Calculated properties

WSb2Se5 (P1, triclinic) was studied in r2SCAN+rVV10, where its atomic volume equals 26.9 Å³/atom. TiNpMgO6 (P-31c, trigonal) was studied in r2SCAN, where its calculated density equals 6.57 g cm⁻³ and its cohesive energy equals 6.17 eV/atom. Within r2SCAN, FeGa2Ge (Cmcm) is found to have a maximum atomic magnetic moment μ_max of 2.13 μB, a saturation magnetization of 0.00 T, an abs(P(EF)) of 0.00 % and an E(lowest non-FM order) − E(FM) of -136.7 meV per magnetic atom. BeO (Fm-3m, cubic) was studied in DD-r2SCANH, where its theoretical bandgap energy equals 12.17 eV. When BeO (wurtzite, P63mc) is measured, the band gap is 10.6 eV.